Simulation summary

formula; space group; theory; atomic volume [A^3/atom]; measured
rock-salt LiBr; Fm-3m; PBEsol; 19.8; volume = 20.81 Å³/atom (diffraction)